Formula & Symmetry & Case & Functional & Remark & Result & lab value \\
\hline
K2AuYCl6 & Fm-3m & - & PET-OMat-S (machine-learned potential) & - & V/N 30.8 Å³/atom & - \\
rhombohedral SnSi3O8 & #160 & at 2.5 GPa & GLLB-SC & - & calculated band gap 6.82 eV & - \\
triclinic Sc2AlGaN4 & #2 & P-1 order with 60% unlike pairs & PBE0 & doubtful: it includes the strain energy of another functional's geometry & relative energy vs. Cm ordering -0.434 meV per atom & - \\
trigonal CoIr3Ni2Si3 & #156 & - & LDA & - & electronic density of states near the Fermi level (within about 0.2 eV) 0.896 states/eV per atom; degree of spin polarisation around E_F -5.51 %; largest on-site spin moment 0.421 Bohr magnetons & - \\
C54 TiGe2 & Fddd & +3% shear strain between [001] and [010] & PBEsol & - & electronic density of states near the Fermi level (within about 0.2 eV) 0.357 states/eV per atom; strain energy 2.771 meV per atom; shear stress σ_s 1.911 GPa & - \\
cubic Na3AsS4 & #215 & - & SevenNet-l3i5 (machine-learned potential) & - & lowest ω_opt(Γ) (< 0 if imaginary) 41.58 cm-1 & - \\
Na & Im-3m & - & PBE & - & electronic density of states near the Fermi level (within about 0.2 eV) 0.462 states/eV per atom; mean carrier speed at the Fermi energy 10.68 10⁵ m/s; isotropic shear modulus μ (Hill approximation) 2.70 GPa; modulus of elasticity (Hill average) 7.25 GPa; elastic stiffness constant C11 8.66 GPa; elastic stiffness constant C12 7.28 GPa & shear modulus 2.53 GPa (bcc, 298 K), Young's modulus 6.8 GPa (bcc), C11 7.39 GPa (cubic, single crystal, 299 K), C12 6.47 GPa (bcc, single crystal, 299 K) \\
Ba2FeNbO6 & P4/mmm & - & PBE & - & lattice parameter a 4.038 angstrom; length of lattice vector c 8.442 angstrom; density ρ 6.265 g/cm3; mean NN distance 2.160 angstrom & - \\
trigonal Cd5ZnS5Se & #156 & - & Stillinger-Weber (force field) & without LO-TO splitting & maximum zone-center phonon frequency (no LO-TO splitting) 441 cm-1 & - \\
Zn3InAlO6 & R3m & - & SCAN & - & hole conductivity effective mass (directional harmonic mean) 0.932 mₑ & - \\
orthorhombic SnSi5 & #44 & at 1 GPa & PBEsol & - & V/N 21.8 Å³/atom & - \\
cubic VPtSi & #216 & on the lattice of VCoSi & rSCAN & - & magnetic moment per atom 0.32 μB/atom & - \\
monoclinic Pb2Sn4SSe5 & #8 & -0.5% uniaxial strain along [001] & PBE & - & strain energy 0.069 meV per atom; tension-positive uniaxial stress -0.151 GPa & - \\
trigonal Al4PAs2Sb & #156 & - & HSE06 & - & calculated direct band gap 1.263 eV & - \\
rhombohedral ScIn2GaO6 & #146 & +1% biaxial strain in the (0001) plane & LDA & - & calculated direct band gap 2.181 eV & - \\
tetragonal Sr2MoMnO6 & #123 & - & SCAN & doubtful & magnetic moment per atom 0.24 μB/atom & - \\
Ti2N2O & I4/mmm & - & PBEsol & - & lowest ω_opt(Γ) (< 0 if imaginary) 201.6 cm-1 & - \\
rhombohedral MgTiO3 & #148 & on the lattice of MnTiO3 & RPBE & doubtful & conduction-band effective mass 3.62 mₑ & - \\
orthorhombic GaAl2N3 & #21 & at 5 GPa & LDA & - & hole conductivity effective mass (directional harmonic mean) 0.625 mₑ & - \\
NaLiFe2F6 & Amm2 & +0.5% uniaxial strain along [100] & PBEsol+U & - & largest on-site spin moment 3.754 Bohr magnetons & - \\
hexagonal La2O3 & - & - & SevenNet-0 (machine-learned potential) & - & V/N 16.6 Å³/atom & La2O3 (Ia-3): volume 18.62 Å³/atom (diffraction) \\
GaN & - & - & GW (G0W0 from PBE) & - & calculated direct band gap 3.094 eV & band gap 3.39 eV (2H, direct) \\
trigonal RuCo2Ni & #156 & - & PBEsol & - & V/N 11.2 Å³/atom & - \\
monoclinic Ni2Pt2GeSi3 & #6 & -1.6% uniaxial strain along [010] & PBE & - & strain energy 1.224 meV per atom; tension-positive uniaxial stress -1.903 GPa & - \\